Q: What does r²SCAN+rVV10 give for Tl3Ce2YS6 (C2/m, #12)?
A: The average volume per atom is 27.3 Å^3/atom.

Task: estimate the DFT-r2SCAN result for Fe2AsP (Pmc21, #26).
Answer: average volume per atom 12.7 Å^3/atom

Task: estimate the r²SCAN+rVV10 result for Cs3Tl3CdBr8 (R-3m).
Answer: average volume per atom 42.0 Å^3/atom

Task: estimate the DFT-r2SCAN result for YPdGe3 (Cmmm, #65).
Answer: average volume per atom 19.6 Å^3/atom

Q: What does r²SCAN+rVV10 give for K5AuP2 (P63/mmc, #194)?
A: The average volume per atom is 31.6 Å^3/atom.
When K5AuP2 (P63/mmc) is measured, the volume is 32.18 Å³/atom (diffraction).

Task: estimate the r²SCAN+rVV10 result for CsTlInCl3 (C2/m).
Answer: average volume per atom 33.5 Å^3/atom

Task: estimate the DFT-r2SCAN result for Ca3In2Ga (P-3m1, #164).
Answer: average volume per atom 26.9 Å^3/atom

Task: estimate the DFT-r2SCAN result for TiV2 (I4/mmm, #139).
Answer: average volume per atom 15.4 Å^3/atom

Q: What does r²SCAN+rVV10 give for C8H18BrNO2SZn (P-1)?
A: The average volume per atom is 10.4 Å^3/atom.

Q: What does DFT-r2SCAN give for WMoCr (Amm2, #38)?
A: The average volume per atom is 14.4 Å^3/atom.

Q: What does DFT-r2SCAN give for Zr2Cu2Si3 (Cmcm)?
A: The average volume per atom is 15.2 Å^3/atom.

Q: What does r²SCAN+U give for Cu2PaF8 (Fmm2, #42)?
A: The average volume per atom is 12.9 Å^3/atom.

Q: What does r²SCAN+rVV10 give for C8H8HoNO9 (P-1)?
A: The average volume per atom is 9.9 Å^3/atom.

Task: estimate the r²SCAN+rVV10 result for Cs2BaHgBr6 (P21/c, #14).
Answer: average volume per atom 38.9 Å^3/atom

Task: estimate the DFT-r2SCAN result for La2AgZn3Sn4 (P-4m2).
Answer: average volume per atom 23.8 Å^3/atom

Task: estimate the DFT-r2SCAN result for Y6AgGe2S14 (P1).
Answer: average volume per atom 21.2 Å^3/atom